Computed values

When GaH3 (space group Immm, No. 71) is calculated with HSE06+D3(BJ), the theoretical energy band gap is 0.0 eV.

When ZrSe2Br2 (space group C2/m, No. 12) (-2.4% (001) biaxial strain) is calculated with HSE06+D3, the theoretical energy band gap is 2.1 eV.

We ran HISS on TaNa3Se3S (space group Cm, No. 8) and found that its theoretical energy band gap is 3.5 eV.

We ran HSE12s on Ag (space group Fm-3m) (-1% uniaxial strain along [110]) and found that its theoretical energy band gap is 0.0 eV. In experiments on unstrained Ag (Fm-3m), the band gap is 0 eV (a metal, no gap).

We ran DFT (r2SCAN) on GeSiC2 (space group P-4m2) (at 2.5 GPa) and found that its theoretical energy band gap is 1.8 eV.

When Al2In2P3As (space group R3m, No. 160) is calculated with DD-RSH-CAM, the theoretical energy band gap is 1.7 eV.

When In4GaPAs4 (space group Imm2) (-2.4% uniaxial strain along [010]) is calculated with HISS, the theoretical energy band gap is 1.0 eV.

We ran DFT-LDA on Mg2BiS (space group R-3m) and found that its theoretical energy band gap is 0.0 eV.

When In3Te4 (space group R-3m, No. 166) (-0.75% uniaxial strain parallel to [1-100]) is calculated with BEEF-vdW, the theoretical energy band gap is 0.0 eV.

We ran rVV10 on Sn3CdO4 (space group Amm2, No. 38) (-1% (001) biaxial strain) and found that its theoretical energy band gap is 0.0 eV.

When Ag3Ni2Rh (space group P4/mmm, No. 123) is calculated with hybrid DFT (HSE06), the theoretical energy band gap is 0.0 eV.

We ran hybrid DFT (HSE06) on PbSiO4 (space group P2221) and found that its theoretical energy band gap is 3.0 eV.

When V2Ta3TiN6 (space group R32, No. 155) is calculated with DFT (PBEsol), the theoretical energy band gap is 0.0 eV.

We ran hybrid DFT (HSE06) on PtBaTe (space group I41md, No. 109) (remark: doubtful: the gap is so narrow that the bands may be crossed or inverted) and found that its theoretical energy band gap is 0.1 eV.

We ran optB88-vdW on ZnHgCdMg2Te5 (space group Cm, No. 8) and found that its theoretical energy band gap is 1.0 eV.

We ran TASK on Zr2TiPt3GeSi2 (space group Imm2) (+2.25% shear strain between [010] and [001]) and found that its theoretical energy band gap is 1.4 eV.

We ran HISS on GaBr2I (space group P63/mmc, No. 194) (-1.5% (11-20) biaxial strain) and found that its theoretical energy band gap is 2.1 eV.

We ran hybrid DFT (HSE06) on MoP (space group Cmcm, No. 63) and found that its theoretical energy band gap is 0.0 eV. Experiment gives MoP (P-6m2) a band gap of 0 eV (a metal, no gap).

When GaIn4BP6 (space group C222, No. 21) (using the In4GaBAs6 cell parameters) is calculated with GW (G0W0@r2SCAN), the theoretical energy band gap is 0.7 eV.

When BaBe2P2 (space group P-3m1) is calculated with HSEsol, the theoretical energy band gap is 0.5 eV.

We ran DFT (r2SCAN) on Ga2GeTe (space group I-42d, No. 122) (+2% (001) biaxial strain) and found that its theoretical energy band gap is 0.5 eV.

We ran r2SCANh on AlGa3Sb4 (space group P-43m, No. 215) (at a pressure of 8 GPa) and found that its theoretical energy band gap is 1.4 eV.

We ran hybrid DFT (HSE06) on GaCu3 (space group Pm-3m, No. 221) and found that its theoretical energy band gap is 0.0 eV.

When Y2Ga2BN5 (space group Imm2, No. 44) is calculated with DD-RSH-CAM, the theoretical energy band gap is 2.2 eV.

When LiBiCl6 (space group P312) is calculated with DFT (r2SCAN), the theoretical energy band gap is 0.7 eV.

When 3R-NbS2 (shear strain of +3% between the [11-20] and [0001] directions) is calculated with DFT-LDA, the theoretical energy band gap is 0.0 eV. Measurements on unstrained NbS2 (phase not stated) find a band gap of 0 eV (a metal, no gap).

We ran HISS+SOC on Zn3Cd2MgTe6 (space group P3m1, No. 156) and found that its theoretical energy band gap is 1.8 eV.

We ran DFT (r2SCAN) on In2Li2Se3Te (space group C2, No. 5) and found that its theoretical energy band gap is 2.0 eV.

We ran hybrid DFT (HSE06) on GaSnHgF6 (space group P3, No. 143) and found that its theoretical energy band gap is 0.0 eV.

When K3BAsP (space group Cc, No. 9) is calculated with BEEF-vdW, the theoretical energy band gap is 1.4 eV.

When CuZnSi (space group F-43m, No. 216) (using the AuCuSi cell parameters) is calculated with HISS+SOC, the theoretical energy band gap is 0.0 eV.

When AlInSc2N4 (space group P2/m, No. 10) is calculated with PBE0-1/3, the theoretical energy band gap is 3.9 eV.